Computed values

## ZrTiGe2Si2 in No. 22
DFT (PBE) results
volume: 16 Å³/atom

## Al3Fe in No. 221
rev-vdW-DF2 results
remark: doubtful
volume: 14 Å³/atom

## ZrTi2Si2Ge in No. 65, +0.75% uniaxial strain along [100]
rSCAN results
volume: 16 Å³/atom

## θ-Al2O3 in No. 12
DFT (PBE) results
volume: 10 Å³/atom
measured: volume 9.37 Å³/atom (diffraction)

## YHg in No. 221
DFT (r2SCAN) results
volume: 25 Å³/atom
measured: volume 24.96 Å³/atom (diffraction)

## rock-salt VC in Fm-3m
optB86b-vdW results
volume: 9 Å³/atom
measured: volume 9.14 Å³/atom (diffraction)

## RuNi3Si4 in No. 6
GFN1-xTB (tight binding) results
volume: 14 Å³/atom

## SnGeO4 in No. 216
rigid-ion Morse (force field) results
volume: 25 Å³/atom

## Ga4AlP5 in No. 44, -2.4% biaxial strain in the (001) plane
DFT (PBE) results
volume: 20 Å³/atom

## HfTiO4 in No. 125, -2.4% biaxial strain in the (001) plane
DFT (PBEsol) results
volume: 10 Å³/atom

## KCo2In9 in P6/mmm
DFT (PBEsol) results
volume: 23 Å³/atom
measured: volume 23.63 Å³/atom (293 K, diffraction)

## InAlO3 in No. 167
MACE-MPA-0 (machine-learned potential) results
volume: 10 Å³/atom

## Be2Zn2STe3 in Cm
MACE-MPA-0 (machine-learned potential) results
volume: 24 Å³/atom

## AlB2-type ScB2 in No. 191, -1% uniaxial strain along [11-20]
DFT (PBEsol) results
volume: 10 Å³/atom
measured: unstrained ScB2 (P6/mmm): volume 10.08 Å³/atom (diffraction)

## 6H-SiC, -1.2% biaxial strain in the (11-20) plane
Tersoff (force field) results
volume: 10 Å³/atom
measured: unstrained SiC (6-layer polytype, P63mc): volume 10.36 Å³/atom (diffraction)

## CsRbHfI6 in F-43m
MACE-MPA-0 (machine-learned potential) results
volume: 47 Å³/atom

## rock salt TlBr in No. 225
DFT (r2SCAN) results
volume: 37 Å³/atom
measured: TlBr (Pm-3m): volume 31.52 Å³/atom (diffraction)

## ScGa2AlN4 in No. 111, +0.5% biaxial strain in the (001) plane
DFT (PBEsol) results
volume: 12 Å³/atom

## AlGaNAs in Cm, Cm order with 56% unlike pairs
PET-OMAD-S (machine-learned potential) results
volume: 16 Å³/atom

## zinc-blende GaBi in F-43m
PBE+D3(BJ) results
volume: 32 Å³/atom

## Zr6CN5 in No. 12, +1.5% biaxial strain in the (010) plane
DFT (PBE) results
volume: 13 Å³/atom

## δ′-LiAl3 in Pm-3m, +1.5% uniaxial strain along [111]
DFT-LDA results
volume: 16 Å³/atom

## Bi in No. 129
r2SCAN+rVV10 results
remark: doubtful
volume: 34 Å³/atom
measured: Bi (R-3m): volume 35.07 Å³/atom (78 K, diffraction)

## Sb3Fe2AlO9 in No. 65
PET-OMat-S (machine-learned potential) results
volume: 12 Å³/atom